Computed values

TaNb4N5 (Cm)
functional: r²SCAN
cell parameter a: 7.698 Å
lattice parameter b: 2.951 Å
cell length c: 10.04 Å
lattice parameter β (conventional cell): 107.8 °

Ti2Ni3 (Cmcm, no. 63)
functional: r²SCAN
cell parameter a: 13.25 Å
lattice parameter b: 4.432 Å
cell length c: 4.295 Å
theoretical density: 7.158 g/cm³
average nearest-neighbor distance: 2.442 Å
min. internuclear distance: 2.416 Å

In3Ga3WO12 (R3)
functional: HSE06
cell parameter a: 9.325 Å
cell length c: 8.538 Å

Hg2SSe (I-42d)
functional: r²SCAN
cell parameter a: 6.059 Å
cell length c: 12.09 Å

beta-FeSi2
functional: HSE06
cell parameter a: 9.779 Å
lattice parameter b: 7.651 Å
cell length c: 7.728 Å
expt.: a = 9.879, b = 7.801, c = 7.837 Å (polycrystal, 295 K, powder X-ray diffraction, on the paper's own axes)

TiMnRhSn (F-43m)
functional: r²SCAN
remark: doubtful: the cells may be in different spin or electronic states, so their differences needn't come from the stated change
cell parameter a: 6.173 Å

tetragonal SiS2, Cu_{Si}, 1 out of 8
functional: r²SCAN
cell parameter a: 5.604 Å
cell length c: 8.493 Å
average distance from the impurity site to the 4 nearest atoms: 2.213 Å
per-atom volume change ΔV/V_0: -0.234 %

HfSnO4 (P-421m, no. 113), Ga_{Sn}, 1 out of 4
functional: r²SCAN
cell parameter a: 4.785 Å
cell length c: 6.379 Å
average distance from the impurity site to the 6 nearest atoms: 2.013 Å
per-atom volume change ΔV/V_0: -1.498 %